Calculated properties

When the point defect P_i[0] in RbVP2S7 in C2 (33-atom cell) is calculated with r2SCAN meta-GGA, the calculated largest eigenvalue gap in the neighborhood of the Fermi level is 0.657 eV and the calculated energy gap between occupied and unoccupied states is 0.657 eV.
When Ca3Ni4In4 in I-43m is calculated with GGA-PBEsol, the bulk modulus is 75 GPa.
When potassium monoferrite in I-42d is calculated with vdW-DF-cx, the largest local spin magnetic moment μ_spin is 3.535 Bohr magnetons. When KFeO2 (Pbca) is measured, the ordered moment is 3.91 μB (for Fe, neutron powder diffraction).
We ran r2SCAN meta-GGA on LiSbS2 in R-3 and found that its calculated largest eigenvalue gap in the neighborhood of the Fermi level is 1.552 eV and its calculated energy gap between occupied and unoccupied states is 1.552 eV.
When the point defect V_Ge[0] (site 3 of 11) in Ge11Si in Pm (48-atom cell) is calculated with r2SCAN meta-GGA, the mean radial shift ⟨Δr⟩ of the defect's first neighbours (negative if inward) is -0.266 Å and the max. displacement of host atoms is 0.317 Å.
When the (100) surface of CsGaH4 in Pnma (14.8 Å film) is calculated with vdW-DF3-opt2 (remark: doubtful: it includes the strain energy of another functional's geometry), the surface energy is 0.23 J/m2.
When the point defect V_Ag[0] (site 2 of 3) in Ag6Cu in I4/mmm (35-atom cell) is calculated with SOGGA11, the electronic density of states near the Fermi level (within about 0.4 eV) is 0.275 states/eV per atom.
When a neutral W vacancy (site 4 of 4) in TaW4MoN6 in P3m1 (48-atom cell, from the pure elements) is calculated with r2SCAN+D3(BJ), the defect formation energy is 0.89 eV.